compound  symmetry  system  experiment  functional  remark  result
In4Ga2Se5S  -  neutral Ga-on-In antisite (site 2 of 4) in a sheet, 36-atom cell  -  HSE06@PBE  doubtful  electron affinity 3.84 eV
CsRb3H4  Pm-3m  -  -  PBEsol  -  computed width of the largest electronic gap close to EF 2.232 eV; computed gap between the highest occupied and lowest unoccupied levels 2.232 eV
intermetallic RuAl  R-3m  -  RuAl (CsCl type (B2), Pm-3m): density = 7.87 g/cm³ (theoretical density)  PBE  -  a 4.248 Å; unit-cell parameter c 5.198 Å; mass density 7.850 g/cm3; mean distance to the closest neighbouring atom 2.599 Å; mean Ru–neighbor distance (8 nearest neighbors) 2.601 Å
TiMoSi2 (titanium molybdenum silicide)  Imm2  (100) surface plane, 7.7 Å film  -  PBEsol  -  workfunction 3.89 eV
WMoO6 (tungsten molybdenum oxide)  Amm2  -  -  HSE06@PBE  -  computed band-gap energy 1.81 eV
MgZnO2 (magnesium zinc oxide)  R-3m  nitrogen dopant on an oxygen site, 1 in 14  MgZnO2 (alloy, P63mc): band gap = 4.5 eV (film)  r²SCANh  -  computed width of the largest electronic gap close to EF 3.082 eV; computed gap between the highest occupied and lowest unoccupied levels 0.000 eV; net spin magnetization integrated over the cell 1 Bohr magnetons; maximum atom-resolved spin moment 0.454 Bohr magnetons
sinoite (Si2N2O)  -  neutral silicon-site vacancy, 30-atom cell  -  PBE  doubtful  maximum atom-resolved spin moment 0.607 Bohr magnetons
CuSe (copper selenide)  P4/nmm  -  -  LDA  -  density of states N(E) averaged over approximately EF ± 0.2 eV 0.671 states/eV per atom; average electron speed at the Fermi level 4.588 10⁵ m/s
WGeSi  I4mm  gallium dopant on a germanium site, 1 in 9  -  PBEsol  -  a 3.252 Å; unit-cell parameter c 8.026 Å; doped-site bond distance d_avg, averaged over the 10 nearest neighbours 2.669 Å; per-atom volume change ΔV/V0 0.004 %
Sn5SiC6  P31m  boron dopant on a carbon site (site 3 of 3), 1 in 18  -  PBEsol  -  substitution energy E_sub 0.53 eV
In2GaAs3 (indium gallium arsenide)  Imm2  (100) surface plane, 8.5 Å film  -  PBE  -  electron affinity 4.05 eV
LuScAlN3 (lutetium scandium aluminum nitride)  Imm2  (010) surface plane, 4.5 Å film  -  LDA  -  VBM depth below vacuum 3.63 eV
SnSi5Ge6  P3m1  boron dopant on a silicon site (site 3 of 5), 1 in 15  -  PBEsol  -  computed gap between the highest occupied and lowest unoccupied levels 0.000 eV
intermetallic TiNbRu2  P4/mmm  -  -  PBE  -  density of states N(E) averaged over approximately EF ± 0.2 eV 0.751 states/eV per atom; average electron speed at the Fermi level 3.539 10⁵ m/s
W2S3Te  P3m1  neutral S vacancy (site 3 of 3), 24-atom cell  -  LDA  doubtful  net spin magnetization integrated over the cell 0.011 Bohr magnetons
InAlGa3N5  P2/m  -  -  PBEsol  -  conduction-band effective mass 0.23 m_e
CdAsSe3  R-3  -  -  r²SCAN+D3(BJ)  -  C33 29.70 GPa; C44 8.93 GPa; Poisson's ratio (Voigt–Reuss–Hill average) 0.262
rhombohedral Sb  R-3m  substitutional tin dopant, under +1.5% of biaxial strain in the (0001) plane, 1 in 32  -  PBEsol  -  a 4.389 Å; unit-cell parameter c 10.88 Å; doped-site bond distance d_avg, averaged over the 6 nearest neighbours 3.109 Å; per-atom volume change ΔV/V0 0.253 %
intermetallic FeCo4  I4/mmm  (110) surface plane, 3.5 Å film  -  SevenNet-0 (machine-learned potential)  -  surface formation energy 2.01 J/m^2
SnSi3 (tin silicide)  Cmcm  neutral interstitial fluorine, 32-atom cell, Si-rich  -  LDA  doubtful: it includes the strain energy of another functional's geometry  E_form -2.29 eV
MgCdZn3O5 (magnesium cadmium zinc oxide)  R3m  tin dopant on a cadmium site, 1 in 4  -  PBE  -  a 3.317 Å; unit-cell parameter c 41.66 Å; doped-site bond distance d_avg, averaged over the 4 nearest neighbours 2.183 Å; per-atom volume change ΔV/V0 0.416 %
Zr2NbN3  Immm  (010) surface, 6.8 Å film  -  PET-OMat-S (machine-learned potential)  -  surface formation energy 1.05 J/m^2
marcasite-type RuTe2  Pnnm  (010) surface plane, 12.8 Å film  -  PBE  -  VBM depth below vacuum 4.57 eV
ZrTiC2  Pmmn  (010) surface, 9.1 Å film  -  PBE  -  density of states N(E) averaged over approximately EF ± 0.2 eV 0.180 states/eV per atom
Sn2SiGe7C10  C2  -  -  PBE  -  E_form 0.43 eV/atom
IrO2 (iridium oxide)  P42/mnm  (110) surface plane, 16.0 Å film  -  r2SCAN  -  density of states N(E) averaged over approximately EF ± 0.2 eV 0.522 states/eV per atom
InSe  -  Sn substituting for In in a sheet, 1 in 16  -  r2SCAN  -  a 4.084 Å; lattice parameter b 11.12 Å; thickness between the outermost atoms 3.589 Å; doped-site bond distance d_avg, averaged over the 4 nearest neighbours 2.793 Å; relative change in area per atom 0.508 %
2H-MoSSe  P63mc  neutral selenium-site vacancy, 24-atom cell, from the pure elements  -  PET-OMat-S (machine-learned potential)  doubtful: it includes the strain energy of another functional's geometry  E_form 2.58 eV
α-quartz GeO2  P3121  (0001) surface, 5.8 Å film  -  PBE  -  surface formation energy 1.53 J/m^2
D019 Ti3In  P63/mmc  -  -  r2SCAN  -  computed band-gap energy 0.00 eV
HfZr2CN2  P3m1  titanium dopant on a hafnium site, 1 in 4  -  PBE  -  substitution energy E_sub 0.47 eV
cubic diamond (C)  -  (110) surface plane, 7.5 Å film, hydrogen-capped  bulk C (diamond, Fd-3m): smallest direct gap = 7.4 eV (300 K)  HSE06@PBE  -  computed direct band gap 2.950 eV